First-principles data

Within r²SCAN+rVV10, RbAg7Br12 (rubidium silver bromide) (No. 204) is found to have a Vzz at the Rb nucleus of 0.00 ×10²¹ V/m², a Vzz at the Br nucleus of -28.9 ×10²¹ V/m², an asymmetry parameter η of the Br EFG tensor of 0.28, a size of the Br NMR quadrupolar coupling CQ of 216 MHz and a highest nuclear quadrupole resonance frequency of bromine of 109 MHz.
Within r²SCAN, the Mg-Ir-Ga compound Mg3Ir4Ga4 (No. 71) is found to have a Vzz at the Ga nucleus of -12.7 ×10²¹ V/m², an asymmetry parameter η of the Ga EFG tensor of 0.03, a size of the Ga NMR quadrupolar coupling CQ of 52.6 MHz and a highest nuclear quadrupole resonance frequency of gallium of 26.3 MHz.
CaRuO4 (calcium ruthenium oxide) (No. 60) was studied in r²SCAN, where its Vzz at the Ca nucleus equals -0.98 ×10²¹ V/m², its asymmetry parameter η of the Ca EFG tensor equals 0.62, its size of the Ca NMR quadrupolar coupling CQ equals 0.963 MHz, its highest nuclear quadrupole resonance frequency of calcium equals 0.198 MHz, its Vzz at the Ru nucleus equals 8.24 ×10²¹ V/m² and its asymmetry parameter η of the Ru EFG tensor equals 0.48.
BaNi5InP2 (P4/mmm) was studied in r²SCAN, where its Vzz at the Ba nucleus equals -11.3 ×10²¹ V/m², its asymmetry parameter η of the Ba EFG tensor equals 0.00, its size of the Ba NMR quadrupolar coupling CQ equals 64.7 MHz, its highest nuclear quadrupole resonance frequency of barium equals 32.3 MHz, its Vzz at the In nucleus equals -0.23 ×10²¹ V/m² and its asymmetry parameter η of the In EFG tensor equals 0.00.
Within r²SCAN+U, CsMo3O8 (cesium molybdenum oxide) (No. 164) is found to have a Vzz at the Cs nucleus of -3.97 ×10²¹ V/m², an asymmetry parameter η of the Cs EFG tensor of 0.01, a size of the Cs NMR quadrupolar coupling CQ of 0.330 MHz and a highest nuclear quadrupole resonance frequency of cesium of 0.071 MHz.
When BaCrO4 (Pnma) is measured, the field gradient asymmetry is 0.16 (for Cr, at room temperature, by nuclear magnetic resonance, on a powder). Within r²SCAN, BaCrO4 (barium chromium oxide) (No. 63) is found to have a Vzz at the Ba nucleus of 3.14 ×10²¹ V/m², an asymmetry parameter η of the Ba EFG tensor of 0.63, a size of the Ba NMR quadrupolar coupling CQ of 17.9 MHz, a highest nuclear quadrupole resonance frequency of barium of 9.54 MHz, a Vzz at the Cr nucleus of -1.27 ×10²¹ V/m² and an asymmetry parameter η of the Cr EFG tensor of 0.02.
the Ti-Ta-Ni compound TiTaNi3 (No. 12) was studied in r²SCAN, where its Vzz at the Ti nucleus equals 1.54 ×10²¹ V/m², its asymmetry parameter η of the Ti EFG tensor equals 0.30, its size of the Ti NMR quadrupolar coupling CQ equals 9.17 MHz, its highest nuclear quadrupole resonance frequency of titanium equals 1.95 MHz, its Vzz at the Ta nucleus equals 7.87 ×10²¹ V/m² and its asymmetry parameter η of the Ta EFG tensor equals 0.70.
the Sr-Ni-Pd-Ga compound SrNiPd2Ga4 (No. 166) was studied in r²SCAN, where its Vzz at the Sr nucleus equals 0.53 ×10²¹ V/m², its asymmetry parameter η of the Sr EFG tensor equals 0.00, its size of the Sr NMR quadrupolar coupling CQ equals 3.91 MHz and its highest nuclear quadrupole resonance frequency of strontium equals 0.652 MHz.
Within r²SCAN, Mg3Ni (Pnma) is found to have a Vzz at the Ni nucleus of 1.23 ×10²¹ V/m², an asymmetry parameter η of the Ni EFG tensor of 0.24, a size of the Ni NMR quadrupolar coupling CQ of 4.83 MHz and a highest nuclear quadrupole resonance frequency of nickel of 2.44 MHz.
Within r²SCAN, the Sr-Y-Mg compound SrYMg2 (No. 123) is found to have a Vzz at the Mg nucleus of 0.92 ×10²¹ V/m², an asymmetry parameter η of the Mg EFG tensor of 0.88, a size of the Mg NMR quadrupolar coupling CQ of 4.42 MHz and a highest nuclear quadrupole resonance frequency of magnesium of 1.19 MHz.
the Co-Pd-In compound CoPd12In3 (No. 123) was studied in r²SCAN, where its Vzz at the Co nucleus equals 1.81 ×10²¹ V/m², its asymmetry parameter η of the Co EFG tensor equals 0.00, its size of the Co NMR quadrupolar coupling CQ equals 18.4 MHz and its highest nuclear quadrupole resonance frequency of cobalt equals 3.94 MHz.
PSeCl9 (No. 46) was studied in r²SCAN+rVV10, where its Vzz at the P nucleus equals 0.73 ×10²¹ V/m² and its asymmetry parameter η of the P EFG tensor equals 0.69.